Simulation summary

MGGAC gives YbI2 (Pnma) (remark: 4f levels left out) a computed band gap Eg of 4.18 eV. DFT (PBEsol) predicts that Ca4Sb2S (I4/mmm, no. 139) has a ΔEf of -1.28 eV/atom. DFT (PBEsol) gives OsV3Hf2 (R-3m, no. 166) a ΔEf of -0.35 eV/atom. DFT (PBEsol) predicts that Zr3Sr4O10 (I4/mmm, no. 139) (+2% strain applied along the [100] axis) has a computed band gap Eg of 3.12 eV. HSE06 hybrid DFT gives AlInPSb (P3m1, no. 156) a computed band gap Eg of 0.76 eV. r²SCAN+D3(BJ) gives Ga5In3Se5S3 (P3m1, no. 156) (under biaxial strain of -0.75% in the (0001) plane) a mh* (harmonic average over directions) of 0.409 m0, an energy relative to the unstrained structure of 1.122 meV atom⁻¹ and an average in-plane stress (tensile positive) of -0.887 GPa. DFT (PBEsol) gives Zn4MgSTe4 (I-4m2, no. 119) (+4.5% [110] uniaxial strain, lateral dimensions fixed) an effective mass of electrons of 0.10 m0. N12 predicts that TaV7 (I4/mmm) (at 12 GPa) has a mean density of states in a window of roughly ±0.2 eV centred on EF of 1.698 states/eV per atom. PET-OMat-S (machine-learned potential) gives Cu2Ag2Pd3 (C2/m, no. 12) an atomic volume of 15.0 Å^3/atom. PET-OMat-S (machine-learned potential) gives Sn4K4As2SbP (Cm, no. 8) (remark: without LO-TO splitting) a highest optical phonon frequency at Γ of 263 cm⁻¹. HISS predicts that MgGaInSe4 (R3m, no. 160) has a computed lowest direct bandgap of 0.828 eV and a mh* (harmonic average over directions) of 0.553 m0. DFT (PBEsol) predicts that Pd2SmLiP2 (P-3m1, no. 164) (-1.2% strain applied along the [1-100] axis) has an a-axis lattice constant of 4.069 angstrom, a c-axis lattice parameter of 6.613 angstrom, a D_calc of 7.503 g/cm3, a mean nearest-neighbor separation of 2.517 angstrom, a shortest Pd–neighbor distance in the first coordination shell of 2.392 angstrom and a longest center-to-vertex distance in the Pd coordination polyhedron of 2.584 angstrom. r2SCAN meta-GGA predicts that Y3NiZn2Al3 (P-62m) (-2% uniaxial strain along [0001]) has an a-axis lattice constant of 7.053 angstrom, a c-axis lattice parameter of 4.060 angstrom, a D_calc of 5.099 g/cm3, a mean nearest-neighbor separation of 2.719 angstrom, a shortest Zn–neighbor distance in the first coordination shell of 2.805 angstrom and a longest center-to-vertex distance in the Zn coordination polyhedron of 2.955 angstrom. r2SCAN meta-GGA gives AuNa2K3O2Te (P-4m2, no. 115) a ΔEf of -1.16 eV/atom. PET-MAD-S 1.6 (machine-learned potential) predicts that PbSr4O5 (C2/m) has a polycrystalline shear modulus in the Voigt-Reuss-Hill approximation of 55.00 GPa, an aggregate Young's modulus Y (VRH) of 137.7 GPa, a νH of 0.252, a longitudinal wave velocity of the polycrystalline aggregate of 5.198 km s⁻¹, a polycrystalline shear wave velocity of 2.994 km s⁻¹ and a Debye temperature from elastic wave velocities of 383.0 K. r2SCAN meta-GGA predicts that Al3Ga3Sb2PAs3 (Cm, no. 8) (+3% [100] uniaxial strain, lateral dimensions fixed) has a mh* (harmonic average over directions) of 0.186 m0, an energy relative to the unstrained structure of 8.625 meV atom⁻¹ and a uniaxial stress (tension positive) of 3.777 GPa. WC predicts that rhombohedral lanthanum aluminate (R-3c, no. 167) has an atomic volume of 10.9 Å^3/atom. In experiments on LaAlO3 (R-3c), the volume is 10.85 Å³/atom (diffraction). MS-PBEl predicts that RbNa2AsF6 (Fm-3m, no. 225) has a ΔEf of -2.17 eV/atom. DFT (PBEsol) gives NiCo3 (I4/mmm, no. 139) a D_calc of 9.424 g/cm3, a mean nearest-neighbor separation of 2.439 angstrom, an a-axis lattice constant of 3.471 angstrom, a c-axis lattice parameter of 13.78 angstrom and an average of the 12 shortest interatomic distances from the Co site of 2.448 angstrom. r²SCAN+D3(BJ) predicts that cubic perovskite cesium lead chloride has a computed band gap Eg of 2.40 eV. DFT (PBEsol) gives Ag2Te2Se (C2/m, no. 12) (under biaxial strain of -4.5% in the (001) plane) an atomic volume of 24.2 Å^3/atom. r2SCAN meta-GGA gives HfTa2Si2 (P4/mbm) an atomic volume of 16.2 Å^3/atom. PET-OMAD-S (machine-learned potential) predicts that RhAgTl2Cl6 (Fm-3m, no. 225) (remark: without LO-TO splitting) has a highest optical phonon frequency at Γ of 323 cm⁻¹. HSE06 hybrid DFT gives KRhGeS4 (Imma) (on the lattice of AgRhGeS4) a computed lowest direct bandgap of 2.378 eV and a median optical excitation energy of 5.767 eV.